Calculated properties

Within DFT-PBEsol, CoCuAl4 [P4/mmm] is found to have an average volume per atom of 15 Å3/atom.
Within DFT-r2SCAN, NiIrGeSi [Pmm2] is found to have an average volume per atom of 13 Å3/atom.
NbVC [P21/m] was studied in SevenNet-0 (machine-learned potential), where its average volume per atom equals 13 Å3/atom.
Within PET-OMat-S (machine-learned potential), nickeline (NiAs) [P63/mmc] is found to have an average volume per atom of 14 Å3/atom. Experiment gives NiAs (P63/mmc) a volume of 14.07 Å³/atom (diffraction).
NiAgCu2 [I-4m2] was studied in EAM (force field), where its average volume per atom equals 13 Å3/atom.
Within DFT-PBEsol, ordered Sr0.5Ca0.5F2 [R-3m] is found to have an average volume per atom of 15 Å3/atom.
SnSi2GeO8 [Pm] was studied in rigid-ion Morse (force field), where its average volume per atom equals 9 Å3/atom.
zinc-blende GaN [F-43m] was studied in BLYP, where its average volume per atom equals 12 Å3/atom. When GaN (P63mc) is measured, the volume is 11.52 Å³/atom (diffraction).